Calculated properties

* MgSiAs2O8 in Amm2, -2% uniaxial strain along [010]: mBJ electron effective mass 0.51 mₑ
* Cu3Se2Te in P3m1, +1% biaxial strain in the (0001) plane: LDA average DOS within approximately ±0.4 eV of the Fermi level 0.345 states/eV per atom
* Ge2C3 in R3m, at 6 GPa: LDA calculated bandgap energy 0.00 eV
* Nb2W2Mo in C2/m, -1% biaxial strain in the (001) plane: PET-OMAD-S (machine-learned potential) V/N 16.1 Å3/atom
* CrNiTe2 in P-3m1, +3% uniaxial strain along [11-20]: PBE magnetic moment 0.68 μ_B/atom
* MgRuSb2 in R3m: PBE density 6.064 g cm⁻³, average nearest-neighbour interatomic distance 2.679 Å, a-axis length 4.243 Å, c lattice constant 19.43 Å, Sb-site bond distance averaged over the first neighbor shell 2.750 Å
* Li2SrTa2Se7 in I4/mmm, on the lattice of Li2SrTa2S7: PBEsol average DOS within approximately ±0.4 eV of the Fermi level 0.227 states/eV per atom
* Ti3Pd4NiSi8 in Pm, -1% uniaxial strain along [100]: PBE calculated bandgap energy 0.00 eV
* NdGeSi in Imma, -4.5% biaxial strain in the (001) plane, other dimensions held: r2SCAN max. atomic spin moment ms 2.838 Bohr magnetons
* ordered Hf0.25Ti0.75O2 in Cm, -1.5% biaxial strain in the (100) plane: PW91 (remark: doubtful) electron effective mass 2.16 mₑ
* MnNbC2 in Amm2: PET-OMat-S (machine-learned potential) E_form 0.45 eV atom⁻¹
* GeTiO4 in Pmn21, on the lattice of GeSiO4: PBEsol hole effective mass mh* harmonically averaged over directions 1.854 mₑ
* Cu5NiSn2 in Amm2: PET-OMat-S (machine-learned potential) (remark: without LO-TO splitting) maximum zone-center phonon frequency (no LO-TO splitting) 222 cm^-1
* ordered Ge1.5Si1.5N4 in Imm2: PBE+D3(BJ) calculated bandgap energy 2.05 eV
* HfGeSi2O8 in I-4m2, +1.6% biaxial strain in the (001) plane: PBE (001) out-of-plane strain -1.097 %
* AlGaAs2 in P1: GFN1-xTB (tight binding) relative energy vs. P3m1 ordering -3.149 meV atom⁻¹
* MgCuO2 in Pmn21: MACE-MPA-0 (machine-learned potential) K0 120 GPa
* Y3Sc2Al3N8 in Cm: LDA electron effective mass 0.67 mₑ
* hafnium(IV) silicate in F-43m, -3.6% uniaxial strain along [111], other dimensions held: r2SCAN+SOC strain energy Es 14.27 meV atom⁻¹, uniaxial stress σ (positive in tension) -5.494 GPa
* Mg3Ag2P2S in P4/mmm: PBEsol average DOS within approximately ±0.2 eV of the Fermi level 0.375 states/eV per atom
* antimony(III) selenide in Pnma: PBE+D3(BJ) V/N 26.3 Å3/atom; vs experiment: volume = 27.09 Å³/atom (diffraction)
* BaPbHf2O6 in P4/mmm: WC (remark: doubtful) electron effective mass 0.82 mₑ
* GeBiSb3Se7 in P3m1: HSE03 (remark: doubtful: the step to a band edge, which was taken from another method's bands, may not hold here) calculated bandgap energy 0.40 eV
* HfZrMo4N6 in P312, -0.5% biaxial strain in the (0001) plane: PET-OMAD-S (machine-learned potential) strain energy Es 0.884 meV atom⁻¹, mean in-plane stress (negative in compression) -2.746 GPa
* ZrTiO4 in Pmn21, +0.8% biaxial strain in the (010) plane: rigid-ion Morse (force field) strain energy Es 1.278 meV atom⁻¹, mean in-plane stress (negative in compression) 1.299 GPa
* Pb2SnO4 in I4/mmm: PBE calculated bandgap energy 2.05 eV
* Sc2In2Al3N7 in R3m, -3% biaxial strain in the (0001) plane, other dimensions held: PBEsol electron effective mass 0.48 mₑ
* VZrTiS6, freestanding sheet: LDA average DOS within approximately ±0.2 eV of the Fermi level 0.549 states/eV per atom, DOS spin polarization near EF 83.36 %, max. atomic spin moment ms 0.839 Bohr magnetons
* TiV in Cmmm: PBE softest optical mode frequency at q = 0 (negative if unstable) -69.92 cm^-1
* ordered Rb0.5Li0.5H in P4/mmm: PBE+SOC E_form -0.09 eV atom⁻¹
* K2TaNbO6 in P4/mmm, at 4 GPa: rev-vdW-DF2 (remark: doubtful) electron effective mass 0.39 mₑ
* strontium digallide in P6/mmm: r2SCAN Debye characteristic temperature from elastic data 304.3 K